Crystal & Symmetry & Case & Functional & Volume [Å³ per atom] & lab value \\
\hline
fcc Ta & - & - & GGA-PBEsol & 18.2 & Ta (P-421m): volume 18.34 Å³/atom (diffraction) \\
Pb$_{2}$RuTaO$_{6}$ & P4/mmm & - & SevenNet-l3i5 (machine-learned potential) & 13.3 & - \\
VAu$_{6}$Zn & P4/mmm & - & r²SCAN & 16.9 & - \\
Ruddlesden-Popper Ba$_{4}$Zr$_{3}$S$_{10}$ & I4/mmm & +1.5% axial strain in the [110] direction & PBE0 & 26.4 & - \\
FePbTeO$_{6}$ & P312 & - & GGA-PBEsol & 13.2 & - \\
CuZr & Cm & -4.5% axial strain in the [001] direction & r²SCAN & 17.2 & - \\
Rb$_{2}$SCl$_{4}$Br$_{2}$ & I4/mmm & - & HSE & 30.1 & - \\
ZrHfN$_{2}$ & P3m1 & - & r²SCAN & 11.8 & - \\
IrMo$_{7}$ & Fm-3m & - & GGA-PBEsol & 15.2 & - \\
WMoS4 & P-6m2 & - & LDA & 17.0 & - \\
GeSb$_{4}$Se$_{7}$ & P-3m1 & under 8 GPa pressure & vdW-DF-cx & 23.5 & - \\
YbNiIn$_{2}$ & Cmcm & -2% axial strain in the [010] direction & MACE-MPA-0 (machine-learned potential) & 21.3 & unstrained YbNiIn2 (Cmcm): volume 21.08 Å³/atom (diffraction) \\